Calculated properties

| Formula | Space group | Case | Method | Remark | Result | expt. |
|---|---|---|---|---|---|---|
| niobium arsenide | I4₁md | on the lattice of NbP | DFT (r2SCAN) | - | shear modulus (Hill average) 111.1 GPa; Young's modulus (Hill average) 291.3 GPa; elastic constant C11 401.0 GPa; elastic constant C12 229.8 GPa; elastic constant C13 193.6 GPa; elastic constant C33 310.4 GPa | - |
| W₂MoTiSi₅ | Cm | - | LAK | - | formation energy -0.21 eV/atom | - |
| bcc indium | - | - | DFT (PBE) | - | Young's modulus (Hill average) 8.27 GPa; Poisson's ratio (Hill average) 0.458 | In (I4/mmm): Poisson's ratio = 0.4498 (293 K); In (tetragonal (tI2), I4/mmm): Young's modulus = 10.6 GPa (298 K) |
| HfZrS4 | P21/m | - | PET-OMat-S (machine-learned potential) | - | formation energy -1.52 eV/atom | - |
| Co₅Pd | P3̄m1 | -2.4% uniaxial strain along [1-100] | DFT (PBEsol) | - | mean transverse strain 0.752 % | - |
| lithium aluminum oxide | C2/m | on the lattice of LiCrO2 | DFT (PBEsol) | - | hole mass (harmonic mean over directions) 1.592 m_e | - |
| magnesium selenate | Cmcm | - | RPBE | - | volume 13.4 Å³/atom | - |
| ordered Ge₁.₅Si₁.₅N₄ | Pm | -0.75% biaxial strain in the (001) plane | MACE-MPA-0 (machine-learned potential) | - | energy relative to the unstrained cell 1.543 meV/atom; mean in-plane stress, positive in tension -2.853 GPa | - |
| GeSi₂O₆ | C2 | -2.25% biaxial strain in the (100) plane | PET-OMat-S (machine-learned potential) | - | energy relative to the unstrained cell 3.894 meV/atom; mean in-plane stress, positive in tension -2.030 GPa | - |
| rock-salt SnSe | Fm-3m | +1.5% uniaxial strain along [001] | PET-OMat-S (machine-learned potential) | - | volume 28.1 Å³/atom | unstrained SnSe (Fm-3m): volume = 27.27 Å³/atom (diffraction) |
| PbSn₄Se₅ | I4/mmm | -0.8% biaxial strain in the (001) plane | PET-MAD-S 1.6 (machine-learned potential) | - | volume 27.5 Å³/atom | - |
| Sc2Ru3Ni3C2 | P-4m2 | - | DFT (PBE) | without LO-TO splitting | highest zone-center phonon frequency 633 cm-1 | - |
| Ti2HfMoC4 | C2/m | -1.2% uniaxial strain along [010] | DFT (r2SCAN) | - | density of states within about 0.2 eV of the Fermi level 0.321 states/eV per atom; energy relative to the unstrained cell 2.442 meV/atom; uniaxial stress, positive in tension -5.892 GPa | - |
| GaAl3P3As | Cm | +2% biaxial strain in the (001) plane, other dimensions held | DFT (PBEsol) | - | mean electron effective mass 0.40 m_e | - |
| WMoS4 | - | sheet | PET-OMAD-S (machine-learned potential) | - | mean in-plane Young's modulus of the sheet 122.4 N/m | - |
| willemite-II silicon nitride | - | at 15 GPa | DFT (PBE) | - | volume 9.2 Å³/atom | Si3N4 (P63/m) at ambient pressure: volume = 10.42 Å³/atom (diffraction) |
| VGe₂As | R3m | - | rev-vdW-DF2 | - | volume 18.7 Å³/atom | - |
| tetragonal perovskite BTO | - | -0.5% uniaxial strain along [001] | GW (G0W0 from PBEsol) | - | calculated smallest direct gap 3.762 eV | unstrained BaTiO3 (P4mm): smallest direct gap = 3.05 eV (298 K, optical absorption) |
| NiAs-type magnesium telluride | - | - | PBEsol+D3 | - | volume 25.8 Å³/atom | MgTe (P63mc): volume = 32.42 Å³/atom (diffraction) |
| neodymium iridate | Fd3̄m | +4.5% biaxial strain in the (001) plane | DFT (PBE) | - | volume 13.4 Å³/atom | - |
| In2SeS | P-6m2 | - | DFT (LDA) | - | hole mass (harmonic mean over directions) 0.112 m_e | - |
| tungsten disulfide | - | 2D form, +0.8% biaxial strain in its plane | Stillinger-Weber (force field) | - | lowest optical phonon at the zone centre (negative if imaginary) 276.5 cm⁻¹ | - |
| δ-titanium nitride | - | - | DFT (LDA) | - | density of states within about 0.2 eV of the Fermi level 0.406 states/eV per atom; mean Fermi velocity 7.271 10⁵ m/s | - |
| Zr3GeO8 | C2/m | - | DFT (PBEsol) | - | hole mass (harmonic mean over directions) 2.067 m_e | - |